[GGA-PBE] Pb4Zn2SeTe5 (#6): volume = 34.6 Å3/atom
[GGA-PBE] GeSi3 (#12): volume = 21.2 Å3/atom
[PET-MAD-S 1.6 (machine-learned potential)] rock-salt PbTe (Fm-3m): volume = 35.1 Å3/atom; vs observed: volume = 33.73 Å³/atom (diffraction)
[GGA-PBEsol] LuYIr6B4 (P6/mmm): volume = 13.1 Å3/atom
[GGA-PBEsol] MgCdHF3 (Cmcm), at 12 GPa: volume = 11.0 Å3/atom
[PET-OMat-S (machine-learned potential)] HfSnO4 (#115): volume = 11.7 Å3/atom
[GGA-PBEsol] TaFe (#65): volume = 14.2 Å3/atom
[PET-MAD-S 1.6 (machine-learned potential)] Sc2InAlN4 (#160), biaxial ε_∥ = +1%, (0001) plane: volume = 11.0 Å3/atom